DFT results

Q: What does r2SCAN0 give for Ca2MgSi2O7 (space group P-421m)?
A: The bulk modulus K is 101 GPa.
Experimentally, it has a bulk modulus of 99 GPa (powder, synchrotron X-ray diffraction below about 1.7 GPa).

Q: What does AM05 give for potassium (space group Im-3m)?
A: The atomic volume is 74 Å³/atom.
In experiments on it, the volume is 75.62 Å³/atom (diffraction).

Q: What does PBE give for CePt (space group Cmcm)?
A: The spin moment at the Ce site is 0.51 μB.

Q: What does HSE06+D3 give for Ta3N5 (space group Cmcm) (remark: without LO-TO splitting)?
A: The highest Γ-point phonon frequency is 936 cm⁻¹.
In the lab, Ta3N5 (orthorhombic Ta3N5, Cmcm) shows a highest zone-centre phonon of 910 cm⁻¹ (film, 300 K, Raman spectroscopy).

Q: What does SCAN give for chromium(III) sulfate (space group R-3) (remark: in its own antiferromagnetic order)?
A: The total magnetic moment per atom is 0.0 Bohr magnetons per atom.

Task: estimate the rev-vdW-DF2 result for A15 niobium-tin (space group Pm-3n).
Answer: vL 4.91 km/s, transverse speed of sound 1.92 km/s and characteristic Debye temperature Θ 244 K
In experiments on Nb3Sn (Pm-3n), the Debye temperature is 228 K (calorimetric).

Task: estimate the G0W0 from HSE06 result for magnesium indium sulfide (space group Imma) (with r2SCAN cell and atomic positions).
Answer: calculated Eg (direct) 2.47 eV

Q: What does SCAN give for monazite-type cerium phosphate?
A: The spin moment at the Ce site is 0.95 μB.

Task: estimate the r2SCAN+rVV10, corrected for spin-orbit coupling result for PtTe (space group R-3m).
Answer: E_form -0.3 eV atom⁻¹

Task: estimate the r2SCANh result for calcium hexaboride (space group Pm-3m).
Answer: E_form -0.5 eV atom⁻¹
When it is measured, the formation enthalpy is -28.6 kcal/mol (298 K).

Q: What does r2SCAN+D4 give for hexagonal InSc3?
A: The vL is 5.30 km/s, the transverse speed of sound is 3.11 km/s and the characteristic Debye temperature Θ is 361 K.
In experiments on InSc3 (P63/mmc), the Debye temperature is 343 K (from elastic constants, sound velocity).

Q: What does r2SCAN+rVV10 give for NaCl-type calcium selenide?
A: The calculated Eg (direct) is 3.41 eV.
As measured, it has a smallest direct gap of 4.9 eV.

Task: estimate the r2SCANh result for α-tantalum hemicarbide.
Answer: atomic volume 14 Å³/atom
Experimentally, Ta2C (P-3m1) has a volume of 13.77 Å³/atom (293 K, diffraction).

Q: What does SCAN give for antifluorite potassium oxide (space group Fm-3m)?
A: The atomic volume is 21 Å³/atom.
As measured, it has a volume of 22.22 Å³/atom (diffraction).

Q: What does B3LYP give for CsCl-type cesium bromide (space group Pm-3m)?
A: The zone-centre transverse optical phonon frequency is 50.7 cm⁻¹.
In the lab, it shows a zone-centre TO phonon of 73.26 cm⁻¹ (300 K).

Task: estimate the r2SCAN-L result for FeSi-type RuGe.
Answer: a-axis lattice constant 4.885 Å
Experiment gives it a = 4.846 Å (FeSi type, x-ray diffraction).

Q: What does r2SCAN+rVV10 give for Bi2Ba3TeO9 (space group P-3c1)?
A: The calculated bandgap energy is 2.5 eV.

Task: estimate the PBE result for RbCoF3 (space group Pm-3m) (remark: of the electrons alone, at long wavelengths).
Answer: real part of the refractive index 1.76 and birefringence δ 0.000
In the lab, RbCoF3 (Pm-3m) shows a refractive index of 1.511 (at 589 nm).

Q: What does optB88-vdW give for cubic barium titanate?
A: The E_form is -3.4 eV atom⁻¹.
When BaTiO3 (P4mm) is measured, the formation enthalpy is -1659.8 kJ/mol (298 K).

Q: What does rev-vdW-DF2 give for Y5Si3 (space group P63/mcm)?
A: The atomic volume is 24 Å³/atom.

Q: What does RPBE give for calcium ferrite-type strontium indate?
A: The a-axis lattice constant is 10.081 Å, the b is 3.348 Å and the unit-cell edge length c is 11.766 Å.
In experiments on it, a = 9.809, b = 3.265, c = 11.449 Å (diffraction, on the paper's own axes).

Task: estimate the RPBE result for NaCl-type thulium monotelluride (explicit 4f valence electrons) (remark: without LO-TO splitting).
Answer: highest Γ-point phonon frequency 108 cm⁻¹
As measured, it has a zone-centre TO phonon of 115 cm⁻¹ (IR reflectivity).

Task: estimate the PBE+D3 result for rocksalt lanthanum monosulfide (space group Fm-3m) (remark: the same as its TO mode, since it is a metal in this method).
Answer: zone-center LO phonon frequency 267 cm⁻¹

Task: estimate the PBEsol result for 1T-platinum disulfide.
Answer: calculated bandgap energy 0.1 eV
As measured, it has a band gap of 0.95 eV (layer-type structure).